First-principles data

Within RPBE, orthorhombic VCr2C2 in Cmcm, No. 63 (compare: mixture) is found to have a V0 (RPBE) of 9.40 Å³ per atom, an E_form (GGA-RPBE) of -0.150 eV/atom and a highest RPBE on-site magnetic moment of 0.00 μB. When VCr2C2 (Cmcm) is measured, the volume is 9.27 Å³/atom (diffraction). tetragonal Li5Nd3C2 in P4/mmm, No. 123 (compare: mixture) was studied in RPBE (remark: 4f levels left out), where its V0 (RPBE) equals 24.02 Å³ per atom and its E_form (GGA-RPBE) equals -0.039 eV/atom. trigonal LiCaRhCl6 in P-31c, No. 163 (compare: mixture) was studied in RPBE, where its V0 (RPBE) equals 24.45 Å³ per atom and its E_form (GGA-RPBE) equals -1.390 eV/atom. Within RPBE, HP-Bi2O3 (compare: structure) is found to have a V0 (RPBE) of 19.31 Å³ per atom and an E_form (GGA-RPBE) of -1.019 eV/atom. Measurements on Bi2O3 (P-421c) find a volume of 16.88 Å³/atom (diffraction). Measurements on Bi2O3 (P21/c) find a formation enthalpy of -577 kJ/mol, or -1.196 eV/atom (298 K). TaON in P21/m (compare: structure) was studied in RPBE, where its V0 (RPBE) equals 11.20 Å³ per atom and its E_form (GGA-RPBE) equals -1.656 eV/atom. Measurements on TaON (P21/c) find a volume of 10.76 Å³/atom (diffraction). Within RPBE, hexagonal Nb3CN2 in P63/mcm, No. 193 (compare: mixture) is found to have a V0 (RPBE) of 11.02 Å³ per atom and an E_form (GGA-RPBE) of -0.785 eV/atom. monoclinic LiTi3O5 in Cm, No. 8 (compare: mixture) was studied in RPBE, where its V0 (RPBE) equals 10.10 Å³ per atom, its E_form (GGA-RPBE) equals -2.575 eV/atom and its highest RPBE on-site magnetic moment equals 0.30 μB. Within RPBE, L12 YPt3 (compare: elements) is found to have a V0 (RPBE) of 17.90 Å³ per atom and an E_form (GGA-RPBE) of -0.973 eV/atom. Measurements on YPt3 (Pm-3m) find a volume of 16.93 Å³/atom (diffraction) and a formation enthalpy of -347.6 kJ/mol (direct synthesis calorimetry). Within RPBE, Heusler Fe2TiGa (compare: mixture) is found to have a V0 (RPBE) of 12.70 Å³ per atom, an E_form (GGA-RPBE) of -0.309 eV/atom and a highest RPBE on-site magnetic moment of 0.66 μB. Experiment gives it a volume of 12.54 Å³/atom (diffraction). tetragonal YFe2B2 in I4/mmm, No. 139 (compare: mixture) was studied in RPBE, where its V0 (RPBE) equals 12.57 Å³ per atom, its E_form (GGA-RPBE) equals -0.419 eV/atom and its highest RPBE on-site magnetic moment equals 0.74 μB. Within RPBE, trigonal ZnBe5N4 in P3m1, No. 156 (compare: mixture) is found to have a V0 (RPBE) of 7.78 Å³ per atom and an E_form (GGA-RPBE) of -0.673 eV/atom. Within RPBE, L21 Fe2TiSi (compare: mixture) is found to have a V0 (RPBE) of 11.74 Å³ per atom and an E_form (GGA-RPBE) of -0.629 eV/atom. Within RPBE, CuMnF4 in I4/mcm (compare: mixture) is found to have a V0 (RPBE) of 12.33 Å³ per atom, an E_form (GGA-RPBE) of -1.863 eV/atom and a highest RPBE on-site magnetic moment of 4.34 μB. double perovskite Na2LiAlH6 (compare: elements) was studied in RPBE, where its V0 (RPBE) equals 10.41 Å³ per atom and its E_form (GGA-RPBE) equals -0.163 eV/atom. orthorhombic YPtIn2 in Cmcm, No. 63 (compare: elements) was studied in RPBE, where its V0 (RPBE) equals 23.08 Å³ per atom and its E_form (GGA-RPBE) equals -0.723 eV/atom. Within RPBE, pyrochlore Y2Ti2O7 (compare: structure) is found to have a V0 (RPBE) of 12.20 Å³ per atom and an E_form (GGA-RPBE) of -3.143 eV/atom. In experiments on it, the volume is 11.70 Å³/atom (293 K, diffraction) and the formation enthalpy is -3870 kJ/mol (powder, 298.15 K, oxide melt solution calorimetry).